[rev-vdW-DF2] CsNaPdI2Br4 [I-4m2] (remark: doubtful: the cell and its end members may not have kept one structure): energy of mixing from Cs2PdI2Br4 and Na2PdI2Br4 in the I4/mmm structure = 4.207 meV/atom
[DFT-LDA] InGa₄P₄Sb [No. 8], neutral Ga vacancy (VGa) (site 3 of 4), 30-atom supercell (remark: doubtful: the moment doesn't fit the electron count, so bands are partly filled on this k-mesh): net spin moment of the cell = 0.565 μB, largest spin moment on one atom = 0.070 μB
[DFT (PBEsol)] HfZrMo4 [F-43m], neutral Zr vacancy, 24-atom cell, from the pure elements: formation energy = 5.76 eV
[DFT (PBE)] iron [No. 69], at a (110) biaxial strain of -1.2%: lattice constant a = 3.380 Å, lattice constant b = 3.462 Å, lattice constant c = 3.636 Å
[PBE+D3(BJ)] HfCl4 [P2/c]: mean electronic relative permittivity = 3.242, long-wavelength refractive index (mean over directions) = 1.800
[DFT (PBE)] Ti₂PtPdSi₂(100) [No. 31], 5.7 Å slab: surface energy = 2.20 J/m²
[DFT (PBEsol)] half-Heusler ScAuSn(110), 9.1 Å slab: work function = 4.11 eV
[r2SCAN+SOC] Sn4S4SeTe3 [Cm]: density of states within about 0.4 eV of the Fermi level = 0.172 states/eV per atom
[PET-OMat-S (machine-learned potential)] nickel trialuminide [No. 65], neutral Al vacancy (VAl) (next to 8 Al and 4 Ni), Ni-rich limit, 48-atom supercell: formation energy = 0.33 eV
[DFT (PBEsol)] NaLiTaNbO6 [R3]: elastic constant C44 = 58.68 GPa, highest zone-centre vibration of the computed cell = 911.9 cm⁻¹, energy of mixing from NaLiTa2O6 and NaLiNb2O6 in the R3 structure = 2.106 meV/atom, Poisson's ratio (Hill average) = 0.242, longitudinal speed of sound in a polycrystal = 5.844 km/s, transverse speed of sound in a polycrystal = 3.409 km/s
[r2SCAN meta-GGA] CoFe [No. 156]: density of states within about 0.4 eV of the Fermi level = 0.736 states/eV per atom, spin polarisation near the Fermi level = -65.29 %, largest spin moment on one atom = 2.714 μB [lab value: CoFe (Pm-3m): ordered moment = 2.9 μB (for Fe, ordered alloy, neutron diffraction and magnetometer)]
[DFT (PBE)] MgHf2N3I [P4/mmm], (110) surface, 11.2 Å film: mean distance to the nearest neighbour = 2.304 Å, distance between the film's outermost nuclei = 11.71 Å, shortest distance between two atoms = 2.113 Å
[DFT (PBEsol)] Ni₃Sn₄(001) [No. 12], 15.0 Å slab: surface energy = 1.08 J/m²
[DFT (PBEsol)] AgGaSeS [No. 24]: mean distance from Se to its 4 nearest neighbours = 2.518 Å
[DFT (PBE)] In2AlPAs2 [P3m1], (11-20) surface, 8.4 Å film: mean distance to the nearest neighbour = 2.514 Å, distance between the film's outermost nuclei = 7.132 Å, shortest distance between two atoms = 2.460 Å
[r2SCAN meta-GGA] wurtzite magnesium telluride(112̄0), 11.5 Å slab: mean distance to the nearest neighbour = 2.751 Å, distance between the film's outermost nuclei = 9.475 Å, shortest distance between two atoms = 2.710 Å
[DFT (PBE)] orthorhombic copper(II) sulfide(001) [No. 63], 21.9 Å slab: surface energy = 0.55 J/m²
[HSE06 hybrid DFT] alpha-LiH₂N [No. 82]: calculated widest gap near the Fermi level = 4.913 eV, calculated gap between filled and empty levels = 4.913 eV
[MS2] Ge₂Al₂S₅ [No. 164] (remark: doubtful): density of states within about 0.2 eV of the Fermi level = 0.024 states/eV per atom
[DFT (PBE)] BeZnSe₂ [No. 160], neutral H interstitial (Hᵢ), 28-atom supercell: net spin moment of the cell = 1 μB, largest spin moment on one atom = 0.154 μB
[PBE+D3(BJ)] SnPt₂Se₆ [No. 148], neutral antisite Pt on the Se sublattice (PtSe), relative to the pure elements, supercell of 36 atoms: formation energy = 1.02 eV
[r2SCAN meta-GGA] Sn3SSe5, Bi substituting for Se (site 4 of 5) in a sheet, 1 in 15 (remark: doubtful: the moment doesn't fit the electron count, so bands are partly filled on this k-mesh): calculated widest gap near the Fermi level = 0.282 eV, calculated gap between filled and empty levels = 0.000 eV
[r2SCAN meta-GGA] Mo3ReTe8 [Pmm2], Sb substituting for Te (site 4 of 4), 12.5% Sb: density of states within about 0.4 eV of the Fermi level = 0.460 states/eV per atom
[DFT (PBEsol)] Na₃I₂Cl [No. 15]: mean distance from Cl to its 6 nearest neighbours = 2.948 Å, mean distance from I to its 6 nearest neighbours = 3.157 Å
[PET-OMat-S (machine-learned potential)] Co3NiSi4 [R3]: volume = 11.0 Å³ per atom
[PET-OMat-S (machine-learned potential)] HfZrTi₂O₈ [No. 6]: energy of mixing from ZrTiO4 and HfTiO4 in the P21/m structure = -0.058 meV/atom
[WC] TaMoGe2Si2, (100) film, about 8 Å thick (on the ordered crystal's own axes), with Ti for the outermost Ge: density of states within about 0.2 eV of the Fermi level = 0.672 states/eV per atom
[r2SCAN meta-GGA] GaAl₄Sb₅ [No. 8], substitutional Si on the Sb site (SiSb) (next to 2 Al and 2 Ga), on 1 of 15 sublattice sites: lattice constant a = 7.492 Å, lattice constant b = 21.75 Å, lattice constant c = 4.330 Å, mean distance from the doped site to its 4 nearest neighbours = 2.446 Å, change in volume per atom = -1.755 %
[HSE06@PBE] silica(010) [No. 33], 7.1 Å slab: ionization potential = 9.45 eV [lab value: SiO2 (amorphous): ionisation energy = 9.4 eV]
[vdW-DF-cx] Ba₃In₂O₅F₂ [No. 139], substitutional Cd on the In site (CdIn), on 1 of 4 sublattice sites (remark: doubtful): net spin moment of the cell = 0.000 μB, largest spin moment on one atom = 0.000 μB
[PBE+D3(BJ)] WMoS2Se2 [Pm], sheet, 2 layers: calculated band gap = 0.80 eV [lab value: WMoS2Se2 (alloy, P63/mmc): optical gap = 1.74 eV (nanostructure, UV-Vis absorbance)]
[MACE-MPA-0 (machine-learned potential)] Sc₃BiO₄Se₂ [No. 38] (remark: doubtful: the cell and its end members may not have kept one structure): energy of mixing from Bi2O2Se and Sc2O2Se in the I4/mmm structure = 35.12 meV/atom